In the lab, undoped HfO2 (amorphous) shows a band gap of 5.7 eV (electron energy loss spectroscopy). Calculations on a Pb dopant on a Hf site (Pb$_{\mathrm{Hf}}$) in hafnium(IV) oxide [#29] (12.5% Pb) with GGA-PBEsol yield a calculated width of the largest electronic gap close to E$_F$ of 2.332 eV and a calculated highest occupied to lowest unoccupied eigenvalue gap of 2.332 eV.
Calculations on a neutral missing N atom (v$_{\mathrm{N}}$) (next to 1 Ge) in Sn$_3$GeSi$_2$N$_8$ [#160] (28-atom cell) with r²SCAN+rVV10 yield a calculated width of the largest electronic gap close to E$_F$ of 0.413 eV and a calculated highest occupied to lowest unoccupied eigenvalue gap of 0.000 eV.
With HSE, we obtain for a Ru dopant on a Si site (Ru$_{\mathrm{Si}}$) in stannite Cu$_2$HgSiTe$_4$ (1 in 5) a calculated width of the largest electronic gap close to E$_F$ of 1.001 eV and a calculated highest occupied to lowest unoccupied eigenvalue gap of 1.001 eV.
Calculations on a neutral missing Ga atom (v$_{\mathrm{Ga}}$) (site 1 of 4) in Ga$_7$AsSb$_6$ [#44] (28-atom cell) with r²SCAN yield a calculated width of the largest electronic gap close to E$_F$ of 0.315 eV and a calculated highest occupied to lowest unoccupied eigenvalue gap of 0.000 eV.
Calculations on neutral Se on the Te site (Se$_{\mathrm{Te}}$) in Ge$_4$S$_2$SeTe [#160] (32-atom cell) with GW (G₀W₀@r²SCAN) yield a calculated width of the largest electronic gap close to E$_F$ of 0.430 eV and a calculated highest occupied to lowest unoccupied eigenvalue gap of 0.430 eV.
When undoped TiS3 (P21/m) is measured, the band gap is 1.3 eV. With HISS, we obtain for Co substituting for Ti in TiS3 [P21/m] (12.5% Co) (remark: doubtful: the run may have ended in a false, metastable or unconverged electronic or spin state) a calculated width of the largest electronic gap close to E$_F$ of 1.316 eV and a maximum local spin moment of 0.319 Bohr magnetons.
Calculations on In3Al3PAs5 [Pm] with LDA yield a calculated width of the largest electronic gap close to E$_F$ of 0.452 eV and a calculated highest occupied to lowest unoccupied eigenvalue gap of 0.452 eV.
With GGA-PBEsol, we obtain for an In dopant on a Zn site (In$_{\mathrm{Zn}}$) in zinc metasilicate ilmenite (1 in 8) a calculated width of the largest electronic gap close to E$_F$ of 3.197 eV and a calculated highest occupied to lowest unoccupied eigenvalue gap of 0.000 eV.
Calculations on a Co dopant on a Fe site (Co$_{\mathrm{Fe}}$) in potassium monoferrite [#122] (1 in 8) with HSE yield a calculated width of the largest electronic gap close to E$_F$ of 3.191 eV, a calculated highest occupied to lowest unoccupied eigenvalue gap of 3.191 eV, a net spin magnetization integrated over the cell of 1 Bohr magnetons and a maximum local spin moment of 3.880 Bohr magnetons.
Experimentally, undoped GeO2 (rutile, P42/mnm) has a band gap of 4.68 eV (10 K, optical absorption). Calculations on a vanadium dopant on a Ge site in alpha-PbO2-type germanium(IV) oxide (1 in 8) with LDA+U+SOC (remark: doubtful) yield a calculated width of the largest electronic gap close to E$_F$ of 1.436 eV.
With HISS, we obtain for neutral Mn on the S site (Mn$_{\mathrm{S}}$) in BaMnS$_2$O$_8$ [#148] (36-atom cell) a calculated width of the largest electronic gap close to E$_F$ of 2.775 eV, a calculated highest occupied to lowest unoccupied eigenvalue gap of 0.877 eV, a net spin magnetization integrated over the cell of 16 Bohr magnetons and a maximum local spin moment of 4.369 Bohr magnetons.
Calculations on an Ir dopant on a Ge site (Ir$_{\mathrm{Ge}}$) in zirconium orthogermanate [#15] (1 in 4) with vdW-DF-C09 (remark: doubtful) yield a calculated width of the largest electronic gap close to E$_F$ of 1.406 eV.
With LDA (VWN), we obtain for a neutral missing Sr atom (v$_{\mathrm{Sr}}$) in SrCu$_2$Se$_2$ [#164] (45-atom cell) a calculated width of the largest electronic gap close to E$_F$ of 0.423 eV and a calculated highest occupied to lowest unoccupied eigenvalue gap of 0.000 eV.
Calculations on Cd substituting for Ag (site 1 of 2) in Ag2InAlTe4 [I-4] (1 in 10) with HSE yield a calculated width of the largest electronic gap close to E$_F$ of 1.324 eV and a calculated highest occupied to lowest unoccupied eigenvalue gap of 0.000 eV.
With HISS, we obtain for Ga2Al4AsSb5 [Pmm2] a calculated width of the largest electronic gap close to E$_F$ of 1.502 eV and a calculated highest occupied to lowest unoccupied eigenvalue gap of 1.502 eV.
Experimentally, Li2O (Fm-3m) has a band gap of 8.0 eV (single crystal). Calculations on Li2O [Fm-3m] with B3LYP yield a calculated width of the largest electronic gap close to E$_F$ of 7.206 eV and a calculated highest occupied to lowest unoccupied eigenvalue gap of 7.206 eV.
With GGA-PBEsol, we obtain for a neutral missing Ag atom (v$_{\mathrm{Ag}}$) (site 2 of 3) in Ag$_6$TaNbS$_8$ [#115] (32-atom cell) a calculated width of the largest electronic gap close to E$_F$ of 1.678 eV and a calculated highest occupied to lowest unoccupied eigenvalue gap of 0.000 eV.
As measured, undoped AlP (F-43m) has a band gap of 2.45 eV (300 K, indirect). With HSE06+SOC, we obtain for a W dopant on an Al site (W$_{\mathrm{Al}}$) in zinc-blende aluminum monophosphide (1 in 27) (remark: doubtful) a calculated width of the largest electronic gap close to E$_F$ of 0.930 eV, a calculated highest occupied to lowest unoccupied eigenvalue gap of 0.930 eV, a net spin magnetization integrated over the cell of 1.035 Bohr magnetons and a maximum local spin moment of 0.698 Bohr magnetons.
Calculations on Cd substituting for Cu in Cu2ZnSnS4 [I-42m] (1 in 10) with HSE yield a calculated width of the largest electronic gap close to E$_F$ of 0.937 eV and a calculated highest occupied to lowest unoccupied eigenvalue gap of 0.000 eV.
Calculations on an O dopant on a S site (O$_{\mathrm{S}}$) in Ag$_2$HgSiS$_2$Se$_2$ [#5] (1 in 8) with GGA-PBEsol yield a calculated width of the largest electronic gap close to E$_F$ of 0.333 eV and a calculated highest occupied to lowest unoccupied eigenvalue gap of 0.333 eV.
With HSE, we obtain for a Si dopant on a P site (Si$_{\mathrm{P}}$) (site 2 of 2) in CsP$_2$H$_3$O$_6$ [#2] (1 in 4) a calculated width of the largest electronic gap close to E$_F$ of 4.251 eV, a calculated highest occupied to lowest unoccupied eigenvalue gap of 2.207 eV, a net spin magnetization integrated over the cell of 1 Bohr magnetons and a maximum local spin moment of 0.110 Bohr magnetons.
With B1WC, we obtain for a C dopant on a N site (C$_{\mathrm{N}}$) (4-fold site) in NaLi$_2$H$_3$N$_2$ [#6] (1 in 8) a calculated width of the largest electronic gap close to E$_F$ of 1.637 eV, a calculated highest occupied to lowest unoccupied eigenvalue gap of 1.637 eV, a net spin magnetization integrated over the cell of 1 Bohr magnetons and a maximum local spin moment of 0.398 Bohr magnetons.
Experiment gives undoped Ga2O3 (α, corundum, R-3c) a band gap of 5.1 eV. Calculations on a Ta dopant on a Ga site (Ta$_{\mathrm{Ga}}$) in corundum-type gallium sesquioxide (1 in 16) with HSE (remark: doubtful: the moment doesn't fit the electron count, so bands are partly filled on this k-mesh) yield a calculated width of the largest electronic gap close to E$_F$ of 4.448 eV, a calculated highest occupied to lowest unoccupied eigenvalue gap of 0.000 eV, a net spin magnetization integrated over the cell of 1.75 Bohr magnetons and a maximum local spin moment of 1.240 Bohr magnetons.
Experiment gives MgCu2SnS4 (I-42m) a band gap of 1.6 eV. Calculations on MgCu2SnS4 [I-42m] with HSE yield a calculated width of the largest electronic gap close to E$_F$ of 1.579 eV and a calculated highest occupied to lowest unoccupied eigenvalue gap of 1.579 eV.
As measured, undoped GaP0.5As0.5 (alloy, F-43m) has a band gap of 2.05 eV. Calculations on Al substituting for Ga (site 4 of 4) in Ga2PAs [Pmc21] (12.5% Al) with DD-RSH-CAM+SOC yield a calculated width of the largest electronic gap close to E$_F$ of 1.916 eV and a calculated highest occupied to lowest unoccupied eigenvalue gap of 1.916 eV.
With HSE, we obtain for Ca substituting for Mg in MgCd3Zn2O6 [R3] (1 in 4) a calculated width of the largest electronic gap close to E$_F$ of 1.873 eV and a calculated highest occupied to lowest unoccupied eigenvalue gap of 1.873 eV.
Experimentally, undoped TiS2 (P-3m1) has a band gap of 0.2 eV (approximate, degenerate semiconductor). Calculations on a Sn dopant on a Ti site (Sn$_{\mathrm{Ti}}$) in 1T-titanium disulphide (1 in 9) with B1WC yield a calculated width of the largest electronic gap close to E$_F$ of 0.686 eV and a calculated highest occupied to lowest unoccupied eigenvalue gap of 0.686 eV.
Experimentally, undoped MgSiN2 (wurtzite-type superstructure, orthorhombic, Pna21) has a band gap of 5.6 eV (powder, X-ray absorption and emission spectroscopy). Calculations on a Zn dopant on a Si site (Zn$_{\mathrm{Si}}$) in orthorhombic magnesium silicon nitride (1 in 8) with GGA-PBEsol yield a calculated width of the largest electronic gap close to E$_F$ of 3.484 eV and a calculated highest occupied to lowest unoccupied eigenvalue gap of 0.025 eV.
With AM05, we obtain for RbMgH$_2$F [#123] a calculated width of the largest electronic gap close to E$_F$ of 2.534 eV and a calculated highest occupied to lowest unoccupied eigenvalue gap of 2.534 eV.
Calculations on a neutral interstitial F atom (F$_{\mathrm{i}}$) in perovskite ScVO$_3$ (40-atom cell) with HSE (remark: doubtful) yield a calculated width of the largest electronic gap close to E$_F$ of 0.722 eV.
With HSE, we obtain for Pb substituting for Bi in BiVO4 [C2] (1 in 4) a calculated width of the largest electronic gap close to E$_F$ of 2.326 eV, a calculated highest occupied to lowest unoccupied eigenvalue gap of 1.271 eV, a net spin magnetization integrated over the cell of 1 Bohr magnetons and a maximum local spin moment of 0.195 Bohr magnetons.
Calculations on RbKAuP [#38] with HSE yield a calculated width of the largest electronic gap close to E$_F$ of 1.424 eV and a calculated highest occupied to lowest unoccupied eigenvalue gap of 1.424 eV.